First-principles data

Ge5Si (P3m1, trigonal) was studied in HSE, where its theoretical band gap Eg equals 1.02 eV.
BaAuGe2 (R-3m) was studied in MGGAC, where its theoretical band gap Eg equals 0.00 eV.
Within HSE, Rb2TaNbO6 (Amm2) is found to have a theoretical band gap Eg of 3.47 eV.
ZnBr3 (zinc bromide) (C2, monoclinic) was studied in HSE, where its theoretical band gap Eg equals 3.59 eV.
BaFeRhP2 (barium iron rhodium phosphide) (I-4m2, tetragonal) was studied in PBEsol+DMFT, where its theoretical band gap Eg equals 0.00 eV.
intermetallic PtPd2Al (I4/mcm, tetragonal) was studied in HSE, where its theoretical band gap Eg equals 0.00 eV.
Within vdW-DF3-opt1, Ag2TlBiCl6 (silver thallium bismuth chloride) (R3, rhombohedral) (+3% biaxial strain in the (0001) plane) is found to have a theoretical band gap Eg of 2.38 eV.
intermetallic SrIrCuZn (R3m, rhombohedral) was studied in HSE, where its theoretical band gap Eg equals 0.00 eV.
Within r²SCAN+D3(BJ), Sr2Ca4TeSe5 (C2) (+3.38% shear strain between [100] and [010]) is found to have a theoretical band gap Eg of 2.29 eV.
SnSSe (I2_12_12_1, orthorhombic) was studied in rSCAN, where its theoretical band gap Eg equals 1.97 eV. In experiments on SnSSe (alloy, P-3m1), the band gap is 1.59 eV (nanostructure, diffuse reflectance).
TlSbF6 (C2/m, monoclinic) (+1% biaxial strain in the (001) plane, other dimensions held) was studied in sX-LDA, where its theoretical band gap Eg equals 4.90 eV.
Ge2STeSe2 (Cm, monoclinic) (on the lattice of Si2STeSe2) was studied in HSE06+D3(BJ), where its theoretical band gap Eg equals 1.15 eV.